Calculated properties

At the DFT (PBEsol) level, Co3 Cu1 Ni4 in P3m1, trigonal (biaxially strained by -3% in the (10-10) plane, cell otherwise fixed) shows a net magnetic moment μ of 0.9 μ_B/atom.
According to rigid-ion Morse (force field), layered perovskite Sr2TiO4 has a cell volume per atom of 14 Å3/atom. Measurements on it find a volume of 13.58 Å³/atom (diffraction).
According to AM05, Mn2 Th1 in P63/mmc, hexagonal (antiferromagnetic order between adjacent (11-20) planes) has a net magnetic moment μ of 0.1 μ_B/atom.
According to MACE-MPA-0 (machine-learned potential), Ga1 Lu1 Sb1 in Imma, orthorhombic (remark: doubtful: it relaxed to a cell whose proportions differ from the given one's by over 8%) has a compression modulus of 45 GPa.
At the PET-OMAD-S (machine-learned potential) level, β-Ge3N4 in P63/m (+1.5% biaxial strain in the (0001) plane, other dimensions held) shows a strain energy per atom of 7.495 meV/atom and a mean in-plane stress σ_∥ (positive = tensile) of 6.264 GPa.
At the DFT (PBEsol) level, C4 Ta3 V1 in P21/m, monoclinic (biaxially strained by +2% in the (001) plane, cell otherwise fixed) shows a nearest-neighbor distance averaged over all atoms of 2.182 Å, a minimum distance from C to its nearest neighbors of 2.106 Å and a longest C bond length in the first coordination shell of 2.277 Å.
At the DFT (PBE) level, C1 Cr1 Nb1 Si1 in R3m, rhombohedral (at a pressure of 4.5 GPa) shows a theoretical bandgap of 0.0 eV.
At the DFT (PBEsol) level, Ge2 Se1 Te1 in R3m, rhombohedral ((0001)-plane biaxial strain: -2%) shows a strain energy per atom of 6.893 meV/atom and a mean in-plane stress σ_∥ (positive = tensile) of -2.268 GPa.
According to DFT (PBE), Ag1 Cu1 S1 in Pnma, orthorhombic (+1% uniaxial strain parallel to [010]) (remark: doubtful) has an electron effective mass of 1.00 m_0.
According to BLYP, a 2D slab of H1 Si3 (isotropic in-plane strain of -1%) has an ionization energy of 4.5 eV.
According to MEAM (force field), Mo in Im-3m, cubic (at a pressure of 4.5 GPa) has a cell volume per atom of 15 Å3/atom. Measurements on Mo (Im-3m) at ambient pressure find a volume of 15.58 Å³/atom (diffraction).
At the PET-OMat-S (machine-learned potential) level, Na2ZnGeO4 in P-3m1 shows a softest optical mode frequency at q = 0 (negative if unstable) of -135.2 cm⁻¹.
According to HSE06@PBE, a sheet of Sn2PtS4Se2 (+0.8% biaxial strain in its plane) has a theoretical bandgap of 2.2 eV.
At the DFT (PBE) level, Sc2InGaO6 in P-3m1 (-1.5% uniaxial strain along [0001]) shows a mean lateral strain ε_lat of 0.285 %.
At the PW91 level, C1 Pb3 Si2 in I-4m2, tetragonal shows a theoretical bandgap of 0.0 eV.
At the DFT (r2SCAN) level, Mg3 O4 Zn1 in Cmmm, orthorhombic (remark: doubtful: it includes the strain energy of another functional's geometry) shows an E_f of -2.7 eV/atom.
At the DFT (PBE) level, Mo7 N8 Ta1 in P3m1, trigonal shows a density ρ of 9.787 g/cm3, a nearest-neighbor distance averaged over all atoms of 2.167 Å, a unit cell dimension a of 5.761 Å, a c lattice constant of 5.694 Å and an average Ta-site bond length (6 nearest neighbors) of 2.190 Å.
At the DFT (r2SCAN) level, Cs2 Ge1 Se3 in C2/m, monoclinic shows a theoretical bandgap of 2.0 eV.
At the DFT (PBE) level, beta-quartz GeO2 in P6222, hexagonal shows a softest optical mode frequency at q = 0 (negative if unstable) of -108.9 cm⁻¹, a relative permittivity ε_r (electronic contribution, averaged over directions) of 2.804, a long-wavelength index of refraction (isotropic average) of 1.675 and a linear birefringence (e-ray index minus o-ray index) of 0.012. In experiments on GeO2 (P42/mnm), the electronic permittivity is 4.1 (in the basal plane). In experiments on GeO2 (hexagonal, P3121), the size of the birefringence is 0.04. In experiments on GeO2 (quartz, P3121), the refractive index is 1.735.
At the DFT (PBEsol) level, Al1 C1 Hf1 Nb1 in P-3m1, trigonal shows a cell volume per atom of 15 Å3/atom.
At the DFT (PBE) level, F1 K3 Te1 in Pm-3m, cubic ((001)-plane biaxial strain: +1.2%) shows an electron effective mass of 0.28 m_0.
At the MACE-MPA-0 (machine-learned potential) level, Ge1 Si7 in P-43m, cubic (-1% uniaxial strain parallel to [111]) shows a strain energy per atom of 1.039 meV/atom and a uniaxial tensile stress (negative in compression) of -1.577 GPa.
At the r2SCAN+rVV10 level, WPtS2Se2 in C2/m shows a unit cell dimension a of 12.57 Å, a b-axis lattice constant of 3.484 Å, a c lattice constant of 6.316 Å, a density ρ of 8.068 g/cm3, a nearest-neighbor distance averaged over all atoms of 2.441 Å and a conventional-cell β of 116.5 °.
According to DFT (r2SCAN), B1 Ga1 In4 Sb6 in Cm, monoclinic has a cell volume per atom of 31 Å3/atom.
According to GW (G₀W₀@PBE), wurtzite BAs in P63mc, hexagonal has a theoretical E_g^dir of 2.960 eV. When BAs (F-43m) is measured, the smallest direct gap is 4.12 eV (298 K, ellipsometry).
According to DFT (PBEsol), GeSi5C6 in P3m1 (+1.5% uniaxial strain along [11-20]) has a cell volume per atom of 11 Å3/atom.
At the PBE0 level, Mg1 O2 Zn1 in R-3m, rhombohedral (+1.5% uniaxial strain parallel to [11-20]) shows a theoretical E_g^dir of 4.757 eV. Experiment gives Mg1 O2 Zn1 (alloy, P63mc) a band gap of 4.5 eV (film).
According to DFT (PBEsol), CdZnSSe in P3m1 has a softest optical mode frequency at q = 0 (negative if unstable) of 44.00 cm⁻¹.
At the SevenNet-l3i5 (machine-learned potential) level, CuAu-ordered GaAlAs2 in P-4m2, tetragonal shows a cell volume per atom of 24 Å3/atom.
According to DFT (PBEsol), tetragonal PbTiO3 in P4mm (-0.75% biaxial strain in the (100) plane) has a theoretical E_g^dir of 2.150 eV.
At the SevenNet-0 (machine-learned potential) level, Ag3 Ru7 in P-6m2, hexagonal (remark: without LO-TO splitting) shows a highest optical phonon frequency at Γ of 250 cm⁻¹.
According to DFT (PBEsol), O7 Ru2 Sr3 in I4/mmm, tetragonal (-1.2% uniaxial strain parallel to [001]) has a cell volume per atom of 13 Å3/atom. Measurements on unstrained O7 Ru2 Sr3 (I4/mmm) find a volume of 12.96 Å³/atom (diffraction).